Simulation summary

## (1 1 0) BaMg2N2 surface [P2/m, #10], 8.0 Å slab
r²SCAN+D4 results
remark: doubtful: it includes the strain energy of another functional's geometry
surface energy: 0.27 J m⁻²

## Ag3In, slab cut parallel to the (111) plane, ≈10-Å-thick layer
PBEsol results
work function φ: 4.55 eV

## Ti2HfCN2 [P3m1], Nb substituting for Ti (next to 6 N), under +1% of biaxial strain in the (0001) plane, 25% Nb
PBEsol results
N(E) within ~0.4 eV of EF: 0.352 states/eV per atom

## G-phase Mn6Ni16Ge7
vdW-DF2 results
remark: doubtful: the average over energy may be far from the value at the Fermi level itself, and can even change the other way
electron spin polarization in an energy window around EF: -14.34 %

## TiC (titanium carbide), slab cut parallel to the (001) plane, ca. 11 Å thick, outermost titanium exchanged for vanadium
PBEsol results
work function φ: 4.27 eV

## Pt2Ga3 [P-3m1, #164]
r2SCAN results
N(E) within ~0.4 eV of EF: 0.214 states/eV per atom

## 2H-molybdenum ditelluride [P63/mmc, #194], nanosheet, N = 2 layers
rev-vdW-DF2 results
mean distance to the closest neighbouring atom: 2.737 Å
geometric thickness (center to center of the outermost atoms): 10.70 Å
mean layer spacing: 7.066 Å

## La2Mg7Cd [C222, #21]
PBEsol results
crystal density: 3.535 g/cm3
mean distance to the closest neighbouring atom: 2.994 Å
lattice parameter a: 6.215 Å
cell parameter along the b axis: 13.49 Å
unit cell dimension c: 6.280 Å
average nearest-neighbor distance around Cd (CN = 5): 2.909 Å

## (1 1 0) indium antimonide-I surface, 13.8 Å slab
PBEsol+D3(BJ) results
ionisation energy: 4.56 eV
measured: ionisation energy = 4.77 eV (single crystal, (110) face, photoelectric threshold)

## MgZn3O4 [Amm2]
rigid-ion Morse (force field) results
volume: 12.3 Å³/atom

## TaC (tantalum carbide), slab cut parallel to the (11-20) plane, ca. 11 Å thick, outermost carbon exchanged for phosphorus
PBEsol results
work function φ: 4.44 eV

## Ga2Te5 (digallium pentatelluride) [I4/m, #87]
PBE+D3 results
theoretical largest Eg near the Fermi energy: 1.017 eV
theoretical energy separation between the highest filled and lowest empty states: 1.017 eV
measured: Ga2Te5 (I4/m): smallest direct gap = 1.36 eV (film, optical absorption corrected for scattering)

## (1 0 0) PbSi2C3 surface [Imm2, #44], 9.8 Å slab
PBE results
electron affinity (EA): 4.85 eV

## B20 chromium monosilicide, neutral H at an interstitial site, calculated in a cell of 32 atoms
r2SCAN results
N(E) within ~0.4 eV of EF: 0.655 states/eV per atom
electron spin polarization in an energy window around EF: 34.86 %
M_tot per cell: 17.81 μ_B
largest on-site spin moment: 1.273 μ_B

## (1 1 0) KAlTi2O6 surface [Amm2, #38], 6.4 Å slab
PBEsol results
electron affinity (EA): 3.37 eV

## GaAlN2 [Pmn21], Zn substituting for Ga, 1 in 8
PBEsol results
lattice parameter a: 3.134 Å
cell parameter along the b axis: 5.469 Å
unit cell dimension c: 5.112 Å
average nearest-neighbor distance at the 4-coordinate dopant site: 2.003 Å
change in average atomic volume: 0.200 %